Computed values

formula	symmetry	case	observed	functional	remark	result
CaB2F8	P-3m1, No. 164	+1.6% (0001) biaxial strain	-	r²SCAN+rVV10	-	calculated energy band gap 8.4 eV
MoSe2	P-6m2, No. 187	2 GPa	MoSe2 (P63/mmc): hole mass 0.6 m_e (monolayer, 80 K, micro-ARPES)	rev-vdW-DF2	-	directional harmonic mean hole mass ⟨1/mh*⟩⁻¹ 1.022 m₀; median of the energy distribution of optical transitions 3.551 eV
Nb4Cu3	P6/mmm, No. 191	-	-	HSE	without LO-TO splitting	ω_max(Γ) 282 cm^-1
Nb2Ni2Zn3	C2/m, No. 12	uniaxial [010] strain of +1%	-	r²SCAN	-	largest Ni–ligand distance in the first coordination shell 2.808 angstrom; mean transverse strain ε_trans -0.385 %